{"formula": "BaSrZn4In2Ga2", "sg": "Amm2", "case": "on the lattice of BaSrMg4In2Ga2", "xc": "PET-OMat-S (machine-learned potential)", "remark": "without LO-TO splitting", "highest Γ-point phonon frequency [cm^-1]": 133}
{"formula": "Ga4Re3MnSi4", "sg": "I4mm", "case": "uniaxially strained by +3% along [110]", "xc": "DFT-r2SCAN", "remark": "without LO-TO splitting", "highest Γ-point phonon frequency [cm^-1]": 446}
{"formula": "Sc2S2Te", "sg": "P-3m1", "xc": "TASK", "calculated E_g (direct) [eV]": 1.835}
{"formula": "InSiS3", "sg": "P-31m", "case": "(0001) plane strained biaxially by +1%, remaining dimensions unchanged", "xc": "DFT (LDA)", "softest optical mode frequency at q = 0 (negative if unstable) [cm^-1]": 51.40}
{"formula": "ordered AgIn0.5Ga0.5Te2", "sg": "I-4", "case": "2 GPa", "lab value": "AgIn0.5Ga0.5Te2 (alloy, I-42d): band gap 1.14 eV (film, optical absorption)", "xc": "TASK", "calculated E_g (direct) [eV]": 1.216}
{"formula": "Mn3Si", "sg": "P63/mmc", "lab value": "Mn3Si (Fm-3m): band gap 0 eV (metallic, no gap)", "xc": "PBEsol+DMFT", "remark": "not the ground state", "calculated bandgap [eV]": 0.00}
{"formula": "HfRu2Si2", "sg": "I4/mmm", "xc": "PBEsol+SOC", "density of states N(E) averaged over approximately E_F ± 0.2 eV [states/eV per atom]": 0.352}
{"formula": "HgP2", "sg": "P63/mmc", "case": "2 GPa", "xc": "HSE06+D3(BJ)", "remark": "without LO-TO splitting", "highest Γ-point phonon frequency [cm^-1]": 564}
{"formula": "AlZn2CaSi", "sg": "Imm2", "xc": "DFT-HSE06", "density of states N(E) averaged over approximately E_F ± 0.2 eV [states/eV per atom]": 0.169, "Hill-averaged shear modulus G_H [GPa]": 51.92, "Young's modulus (Voigt–Reuss–Hill average) [GPa]": 124.2, "isotropic Poisson ratio (VRH)": 0.197, "longitudinal wave velocity of the polycrystalline aggregate [km/s]": 5.847, "polycrystalline transverse sound velocity [km/s]": 3.593}
{"formula": "SnMgPAs", "sg": "Cc", "xc": "DFT-HSE06", "calculated bandgap [eV]": 1.65}
{"formula": "ZnPb4S5", "sg": "I4", "xc": "DFT-PBEsol", "remark": "without LO-TO splitting", "highest Γ-point phonon frequency [cm^-1]": 239}
{"formula": "VCu3", "sg": "Pm-3m", "xc": "optB88-vdW", "density of states N(E) averaged over approximately E_F ± 0.2 eV [states/eV per atom]": 0.617, "Fermi-surface average of v_F [10⁵ m/s]": 3.772, "spin polarisation of the electronic states near the Fermi level [%]": -9.49, "maximum local spin moment [μ_B]": 2.307}
{"formula": "Ga4Co3Fe", "sg": "P4/mmm", "xc": "DFT-HSE06", "remark": "doubtful: the cell isn't fully relaxed", "ΔE_f [eV per atom]": -0.14}
{"formula": "CuPt-ordered GaAs0.5P0.5", "sg": "R3m", "lab value": "GaAs0.5P0.5 (alloy, F-43m): thermal conductivity 0.14 W/(cm K) (polycrystal, 273 K, Te-, Se- or Si-doped, n = 2-4e18 cm-3)", "xc": "DFT-PBEsol", "softest optical mode frequency at q = 0 (negative if unstable) [cm^-1]": 67.56, "directionally averaged lattice thermal conductivity κ_L at 300 K [W/m·K]": 36.42, "lattice thermal conductivity perpendicular to the c axis at 300 K [W/m·K]": 37.73, "lattice thermal conductivity κ_L along c at 300 K [W/m·K]": 33.81, "average lattice thermal conductivity of the isotopically pure crystal at 300 K [W/m·K]": 37.32}
{"formula": "PbCa3Te2Br4", "sg": "Pm", "xc": "DFT-HSE06", "calculated bandgap [eV]": 3.31}
{"formula": "ordered Na3AlAs0.5P1.5", "sg": "Cm", "xc": "DFT-PBEsol", "Hill-averaged shear modulus G_H [GPa]": 15.23, "Young's modulus (Voigt–Reuss–Hill average) [GPa]": 38.40, "maximum phonon frequency at Γ (simulation cell) [cm^-1]": 398.9, "mixing enthalpy with respect to Ibam Na3AlAs2 and Ibam Na3AlP2 [meV per atom]": 0.816, "isotropic Poisson ratio (VRH)": 0.260, "longitudinal wave velocity of the polycrystalline aggregate [km/s]": 4.623}
{"formula": "V3S2", "sg": "I4/mmm", "xc": "r2SCAN+D3(BJ)-ATM", "atomic volume [Å3/atom]": 14.5}
{"formula": "MgTe", "sg": "R3m", "case": "-1% biaxial strain in the (0001) plane", "lab value": "unstrained MgTe (F-43m): band gap 3.6 eV", "xc": "DFT-HSE06", "calculated bandgap [eV]": 3.31}
{"formula": "CdBeSeTe", "sg": "Pmm2", "case": "(100) plane strained biaxially by +1.5%", "xc": "DFT (LDA)", "atomic volume [Å3/atom]": 24.6}
{"formula": "Cd3S2Se", "sg": "Immm", "case": "1 GPa", "xc": "DFT-HSE06", "lattice parameter a [Å]": 3.892, "unit-cell parameter b [Å]": 5.515, "c [Å]": 11.69, "mass per unit volume [g/cc]": 6.359, "avg. NN distance r_NN [Å]": 2.713, "smallest first-neighbour distance of cadmium [Å]": 2.692}
{"formula": "ZnHfO3", "sg": "R-3", "xc": "DFT-PBEsol", "ε(0)": 20.9}
{"formula": "La2Ni2GeSi", "sg": "P-6m2", "xc": "revTPSS", "density of states N(E) averaged over approximately E_F ± 0.2 eV [states/eV per atom]": 0.936}
{"formula": "HfTiSi2C4", "sg": "P3m1", "xc": "PET-MAD-S 1.6+D3(BJ) (machine-learned potential)", "remark": "doubtful: the cell is unstable against strain in DFT", "Hill-averaged shear modulus G_H [GPa]": 71.31, "Young's modulus (Voigt–Reuss–Hill average) [GPa]": 188.4, "elastic modulus C11 [GPa]": 322.8, "elastic modulus C12 [GPa]": 101.5, "elastic modulus C13 [GPa]": 92.13, "elastic modulus C33 [GPa]": 361.9}
{"formula": "Li2Al", "sg": "C2/m", "xc": "PET-OMAD-S (machine-learned potential)", "atomic volume [Å3/atom]": 16.7}